DFT results

DFT-LDA predicts that cubic Li2PbSn (space group F-43m) (remark: without LO-TO splitting) has a highest Γ-point phonon frequency of 221 cm-1.

GGA-PBEsol predicts that rhombohedral CdGaSbSe (space group R3m) has an elastic constant C44 of 19.69 GPa, a Poisson's ratio from the Hill-averaged bulk and shear moduli of 0.302, a longitudinal sound velocity vl (polycrystalline) of 3.842 km/s, a polycrystalline shear wave velocity of 2.047 km/s and a Debye temperature ΘD from the average sound velocity of 223.2 K.

M06-SX predicts that PbSn2Mg2Te5 (space group I4mm) (+3% uniaxial strain along [110]) has a calculated bandgap of 0.97 eV.

GGA-PBEsol gives tetragonal Pb2Sn2STe3 (space group P4/mmm) an elastic constant C44 of 15.30 GPa, a Poisson's ratio from the Hill-averaged bulk and shear moduli of 0.255, a longitudinal sound velocity vl (polycrystalline) of 3.444 km/s, a polycrystalline shear wave velocity of 1.976 km/s and a Debye temperature ΘD from the average sound velocity of 209.3 K.

r²SCAN predicts that AgSc2AsSe2 (space group I-4m2) (on the lattice of AgIn2AsSe2) has a Hill shear modulus of 9.00 GPa, a Hill Young's modulus EH of 25.49 GPa, an elastic constant C11 of 70.44 GPa, an elastic constant C12 of 37.88 GPa and an elastic constant C13 of 45.09 GPa.

GGA-PBEsol gives hexagonal ScTe (space group P63/mmc) an atomic volume of 24.2 Å³/atom. Measurements on it find a volume of 24.71 Å³/atom (293 K, diffraction).

rVV10 predicts that C10H6B2F4N4 (space group C2/m) (at 2 GPa) has a wavenumber of the lowest-lying optical phonon at the Brillouin zone centre (negative if imaginary) of 81.21 cm-1.

HSE gives trigonal Ni3CuAl2 (space group P3m1) (+2.4% biaxial strain in the (11-20) plane) a density of electronic states g(E) within roughly 0.2 eV on either side of the Fermi level of 0.414 states/eV per atom, a ΔE vs. the undeformed cell of 10.64 meV per atom and an average in-plane stress (tensile positive) of 5.849 GPa.

MACE-MPA-0 (machine-learned potential) predicts that trigonal ZrCo2P2 (space group P-3m1) (remark: without LO-TO splitting) has a highest Γ-point phonon frequency of 374 cm-1.

MS0 predicts that trigonal As2WTe3 (space group P-3m1) (on the lattice of As2SbTe3) has a calculated bandgap of 0.00 eV.

r²SCAN+D3(BJ) gives monoclinic PtNb2Se6 (space group C2/m) (-1.6% biaxial strain in the (010) plane) a longest Se–neighbour distance in the first coordination sphere of 2.717 angstrom and an out-of-plane strain ε⊥ for the (010) orientation of 0.497 %.

DFT-LDA predicts that monoclinic Pb2H2Cl4 (space group P21/c) has an electron effective mass of 0.77 m_0.

GGA-PBEsol gives cubic Hf3NbAl12 (space group Im-3m) (on the lattice of Ti3NbAl12) an optical reflectance for 589 nm light of 49.15 %, an index of refraction n for 589 nm light of 2.475, an optical extinction coefficient at a wavelength of 589 nm of 2.719, an index of refraction n for 193 nm light of 1.154 and an optical extinction coefficient at a wavelength of 193 nm of 2.818.

rVV10 gives triclinic C20H18F2N2O4 (space group P-1) (at 1 GPa) an atomic volume of 8.3 Å³/atom.

r²SCAN gives tetragonal Ti2Ag3 (space group I4/mmm) an atomic volume of 17.2 Å³/atom.

PBEsol+DMFT predicts that spinel MgV2O4 (space group Fd-3m) (remark: not the ground state) has a largest local d moment surviving at long times in the paramagnet of 1.914 Bohr magnetons and an instantaneous d-shell moment (maximum over sites) of 2.139 Bohr magnetons.

PBEsol+DMFT predicts that Fe5CoNi4 (space group Cmmm) has a largest local d moment surviving at long times in the paramagnet of 2.057 Bohr magnetons and an instantaneous d-shell moment (maximum over sites) of 2.485 Bohr magnetons.

GGA-PBEsol predicts that cubic SrRuO3 (space group Pm-3m) has a calculated bandgap of 0.00 eV. Experimentally, SrRuO3 (Pnma) has a band gap of 0 eV (a metal, no gap).

HSE gives Ag2NiSnS4 (space group I-4) a net magnetic moment μ of 0.00 μB per atom.

PET-MAD-S 1.6 (machine-learned potential) predicts that monoclinic AgS (space group C2/c) has an atomic volume of 20.5 Å³/atom.

r²SCAN predicts that monoclinic BaPd2S4 (space group P21/m) (-1.6% biaxial strain in the (001) plane) has an electron effective mass of 0.82 m_0.

r²SCAN predicts that orthorhombic ZnSnP14 (space group Pnma) (+3% uniaxial strain along [010]) has an atomic volume of 21.5 Å³/atom.

r²SCAN predicts that orthorhombic Hf2CoAl3 (space group Cmmm) has an enthalpy of formation of -0.32 eV atom⁻¹.

WC gives tetragonal Au3Cu (space group I4/mmm) an atomic volume of 16.1 Å³/atom. When Au3Cu (Pm-3m) is measured, the volume is 15.76 Å³/atom (diffraction).

HSE predicts that orthorhombic Ga4AlAs2Sb3 (space group Imm2) (-1% biaxial strain in the (100) plane) has a calculated bandgap of 0.95 eV.

GGA-PBEsol predicts that tetragonal ScPt2Ga (space group P4/mmm) has an incompressibility of 171 GPa.

r²SCAN gives monoclinic Zr4PdPt3Ge4 (space group Pm) a cell length a of 6.696 angstrom, a unit-cell parameter b of 3.983 angstrom, a cell parameter along the c axis of 7.705 angstrom, a D_calc of 10.89 g/cm^3, a mean distance to the closest neighbouring atom of 2.619 angstrom and a lattice angle β of the conventional cell of 90.17 degrees.

r²SCAN predicts that triclinic Co2PdSe4 (space group P-1) (P-1 order) has an atomic volume of 17.6 Å³/atom.

r²SCAN gives tetragonal Al2GeTe (space group I-42d) (at 4 GPa) a Hill shear modulus of 34.11 GPa, a Hill Young's modulus EH of 88.51 GPa, an elastic constant C11 of 101.9 GPa, an elastic constant C12 of 58.26 GPa and an elastic constant C13 of 57.25 GPa.

SevenNet-0 (machine-learned potential) predicts that trigonal PtCuNi (space group P3m1) has an enthalpy of formation of 0.04 eV atom⁻¹.

HSE gives monoclinic Pb3SnSeTe2S (space group C2) (remark: doubtful: the cells may differ in a second way, such as a distortion that only some of them made, so their differences needn't come from the stated change) a calculated bandgap of 0.65 eV.

GGA-PBEsol predicts that tetragonal Ti3Mo4 (space group I4/mmm) has an incompressibility of 186 GPa.